Simulation summary

[AM05] trigonal AlZnPd₄Zr₂ (P-3m1): volume = 16.7 Å³/atom
[DFT-PBEsol] ZrSnO4 (I-4m2), +1.6% biaxial strain in the (001) plane: volume = 14.3 Å³/atom
[DFT-PBEsol] monoclinic In₂AgS₃I (Cm): volume = 27.2 Å³/atom
[DFT-PBEsol] orthorhombic ordered Nb₀.₅Ta₀.₅W₂ (Cmmm): volume = 16.2 Å³/atom
[DFT-HSE06] orthorhombic CoW (Pmma): volume = 12.7 Å³/atom
[DFT-PBEsol] tetragonal NiFe₃Zr₈ (P422): volume = 18.0 Å³/atom
[PET-OMat-S (machine-learned potential)] orthorhombic AuCuPd₂Ba₄P₄ (Imm2): volume = 25.0 Å³/atom
[DFT-PBEsol] orthorhombic PtPdFr₂O₄ (Amm2): volume = 25.0 Å³/atom
[DFT-HSE06] monoclinic BiCd₂Ag₃O₆ (C2/m), -1% biaxial strain parallel to (010): volume = 15.6 Å³/atom
[PET-OMat-S+D3(BJ) (machine-learned potential)] monoclinic BiMg₄SbN₆ (Cm): volume = 14.0 Å³/atom
[DFT-r2SCAN] CaZrH6 (Fm-3m): volume = 17.9 Å³/atom
[HSE03+SOC] rhombohedral ZnPb₄S₃Se₂ (R3m): volume = 26.5 Å³/atom
[r²SCAN+D3(BJ)] LaHgHfAs3 (P21/m): volume = 23.0 Å³/atom
[DFT (LDA)] rhombohedral TaBTe (R-3m): volume = 16.2 Å³/atom
[DFT-r2SCAN] orthorhombic MoNbTi₂Si₄ (Pmm2): volume = 15.1 Å³/atom
[vdW-DF-cx] tetragonal CdLi₂SiSe₄ (I-4): volume = 24.3 Å³/atom
[DFT-r2SCAN] NaInBr4 (I-4): volume = 39.4 Å³/atom [observed: NaInBr4 (P212121): volume = 32.80 Å³/atom (diffraction)]
[DFT-r2SCAN] Ta3Mo5 (P4mm): volume = 16.4 Å³/atom
[DFT-r2SCAN] tetragonal Rh₂AgSi (P4/mmm): volume = 14.1 Å³/atom
[MS-B86bl] cubic Ni₄CdSc (F-43m): volume = 13.2 Å³/atom
[DFT-PBEsol] tetragonal InMn (P4/mmm): volume = 16.3 Å³/atom
[PET-OMat-S (machine-learned potential)] Al2Cu (C2/m): volume = 14.6 Å³/atom [observed: Al2Cu (I4/mcm): volume = 14.96 Å³/atom (diffraction)]
[SevenNet-0 (machine-learned potential)] trigonal SnCsO₆I (P312): volume = 19.3 Å³/atom
[PET-OMat-S+D3(BJ) (machine-learned potential)] monoclinic MnBa₂H₇ (Cm): volume = 12.9 Å³/atom